* ordered AlP₀.₄As₀.₆ in R3m: PBEsol enthalpy of formation -0.49 eV per atom
* CsInMoWO8 in P3m1: PBE c33 16.77 GPa, c44 11.09 GPa, Poisson's ratio from the Hill-averaged bulk and shear moduli 0.244, longitudinal wave speed c_L in a polycrystal 3.086 km/s, transverse elastic wave velocity in the polycrystal 1.795 km/s, θ_D from elastic constants 213.0 K
* Ca2NBr in R-3m, +1.5% biaxial strain in the (0001) plane: PBEsol lattice constant a 3.717 Å, c-axis lattice parameter 20.27 Å, ρ_calc 3.575 g/cm^3, nearest-neighbor distance averaged over all atoms 2.608 Å, shortest center-to-vertex distance in the Br coordination polyhedron 3.059 Å, maximum first-shell Br–neighbour separation r_max 3.059 Å; vs lab value: unstrained Ca2NBr (R-3m): a = 3.717, c = 21.558 Å
* TaSi4C5 in P3m1: PBE electronic density of states near the Fermi level (within about 0.2 eV) 0.276 states/eV per atom
* Gd₈BiSb₅ in I4̄: PBE+U enthalpy of formation -0.99 eV per atom
* Ca₃Cu₂O₄Cl₂ in I4/mmm, (001) plane strained biaxially by +0.5%: PBE strain energy per atom 0.504 meV atom⁻¹, average in-plane stress (σ_xx + σ_yy)/2 (tensile > 0) 1.169 GPa
* Ba2SrTi3O9 in P4/mmm: PBEsol enthalpy of formation -3.27 eV per atom
* hcp Li in P63/mmc, +2% uniaxial strain along [11-20]: optB88-vdW cell volume per atom 19.8 Å3/atom; vs lab value: unstrained Li (P63/mmc): volume 21.34 Å³/atom (78 K, diffraction)
* Ir₃NiO₆ in Cmmm: PBE+U cell volume per atom 11.5 Å3/atom
* RbHg₂BO₃F₂ in R32: RPBE+D3 m_e* 0.55 m₀
* Mg₃GeO₄ in Cm: rev-vdW-DF2 cell volume per atom 10.9 Å3/atom
* Ge2C3 in R3m, on the lattice of Si2C3: rVV10 electronic density of states near the Fermi level (within about 0.2 eV) 0.149 states/eV per atom
* LuTaSe4 in P-4m2: SevenNet-0 (machine-learned potential) Voigt–Reuss–Hill shear modulus 18.15 GPa, polycrystalline Young's modulus (Hill) 50.47 GPa, c11 117.5 GPa, c12 83.95 GPa, c13 45.55 GPa, c33 112.7 GPa
* Mg₇Ti in P6̄m2, biaxially strained by +1.5% in the (0001) plane, cell otherwise fixed: AM05 magnetization M 0.17 μB/atom
* hexagonal diamond Si in P6₃/mmc, (0001) plane strained biaxially by -2.25%: revPBE cell volume per atom 19.9 Å3/atom; vs lab value: unstrained Si (Fd-3m): volume 20.02 Å³/atom (298 K, diffraction)
* LaFeO₃ in Imma: PBEsol cell volume per atom 11.2 Å3/atom; vs lab value: LaFeO3 (Pnma): volume 12.11 Å³/atom (diffraction)
* hcp Sn in P63/mmc: GFN1-xTB (tight binding) total energy with respect to the diamond structure -1186 meV atom⁻¹
* FeCo₂Ni in R3̄m: EAM (force field) Voigt–Reuss–Hill shear modulus 57.09 GPa, polycrystalline Young's modulus (Hill) 153.5 GPa, c11 280.6 GPa, c12 121.6 GPa, c13 92.32 GPa, c33 304.7 GPa
* ordered In₀.₂₅Ga₀.₃₇₅Al₀.₃₇₅N in Pm, ordered, space group Pm, 43% unlike pairs: LDA (remark: doubtful: it includes the strain energy of another functional's geometry) enthalpy of formation -0.88 eV per atom
* WMoO6, sheet, +0.75% biaxial strain in its plane: revTPSS (remark: doubtful) CBM depth below vacuum 6.85 eV
* TiNbSi₄ in F222, +1.6% uniaxial strain parallel to [100]: r2SCAN electronic density of states near the Fermi level (within about 0.2 eV) 0.233 states/eV per atom
* MnBO₃ in R3̄c: r2SCAN calculated energy gap 0.00 eV
* Ba2InPO6 in P4/mmm, on the lattice of Ba2InVO6: PBEsol nearest-neighbor distance averaged over all atoms 2.049 Å, mean bond length between the P site and its 2 nearest neighbours 1.575 Å
* zincblende GaN, +3% strain along the [111] axis, no transverse cell relaxation: PBE strain energy per atom 11.40 meV atom⁻¹, uniaxial stress (+ tensile, − compressive) 10.24 GPa
* CoMn2SnO6 in R3: PBE lattice constant a 5.184 Å, c-axis lattice parameter 13.92 Å, ρ_calc 5.899 g/cm^3, nearest-neighbor distance averaged over all atoms 2.006 Å
* CrVBi₂ in P3̄m1: PBEsol magnetization M 1.18 μB/atom
* CoNiCu in C2: AM05 enthalpy of formation 0.10 eV per atom
* wurtzite LiF: PBE0@PBE calculated direct gap E_g,dir 10.65 eV; vs lab value: LiF (Fm-3m): band gap 14.2 eV
* Sr₃YVO₆ in C2/c: PBE+U calculated band gap on the k-point mesh, which may exceed the true gap (0 if below 0.1 eV) 1.83 eV
* CdIn₂GeO₆ in P6̄m2, under an applied pressure of 15 GPa: PBE cell volume per atom 12.3 Å3/atom
* In3Al3N4P2 in P3m1: PBE cell volume per atom 16.3 Å3/atom
* ordered Hf₀.₂₅Zr₀.₇₅O₂ in P4̄m2, (001) plane strained biaxially by -1.5%: MACE-MPA-0+D3(BJ) (machine-learned potential) cell volume per atom 11.2 Å3/atom